Simulation summary

According to r2SCAN, Sr2Fe3NiAs4 (space group P-1) has a density of 5.97 g/cm³, an energy above competing phases of 8 meV/atom, a cohesive energy of 4.03 eV/atom and a states at Fermi level of 0.30 per eV per atom.
According to r2SCAN+rVV10, CoPt4SnSe12 (space group C2/m) (NSP calculation) has a density of 8.21 g/cm³, a cohesive energy of 4.05 eV/atom and a states at Fermi level of 0.202 per eV per atom.
At the r2SCAN level, FeCoNi (space group Imm2) shows a largest atomic moment of 2.91 μB, a magnetisation of 1.87 T, a size of the spin polarisation at Fermi level of 65 % and a lead of parallel spins over the best other order of 107 meV per magnetic atom. Measurements on FeCoNi (Fm-3m) find a saturation magnetisation of 1.315 T (equiatomic alloy).
According to HSE06, LaTaON2 (space group Ima2) has a calculated least direct gap of 2.46 eV. Measurements on LaTaON2 (alloy, Imma) find a band gap of 2.0 eV (optical measurement).
According to DD-RSH-CAM with spin-orbit coupling, NaGeB3 (space group Cmcm) has a calculated excess of the least direct gap over the band gap by DD-RSH-CAM of 0.00 eV.
According to an optimally tuned hybrid (PBE-based), CdGeN2 (space group Pca21) has a tuned share of exact exchange at short range of 19.3 % and a spread of the Wannier function that it's tuned on of 1.55 Å².
At the r2SCAN+U level, CoO2 (space group Pnnm) shows a formation energy of -0.89 eV/atom.
According to r2SCAN, CuCrO(AsO4) (space group C2/c) has a largest atomic moment of 2.40 μB, a magnetisation of 0.26 T and a lead of parallel spins over the best other order of -35.8 meV per magnetic atom.
According to PBE, LiNi2Ga (space group Fm-3m) has a volume of 11.6 Å³/atom.
At the derived from a Pourbaix diagram (r2SCAN+U, with tabulated energies of ions and oxides) level, GdMnO3 (space group Pnma) shows a largest driving force per Mn atom to decompose in water at pH 0 from 1.23 to 1.8 V of 3.07 eV.
At the r2SCAN level, Ba2MgO3 (space group Cmc2_1) shows a bulk modulus of 68 GPa.
According to r2SCAN, Ti8Co16Ga3Ge4C2 (space group I4/mmm) has a volume of 11.8 Å³/atom.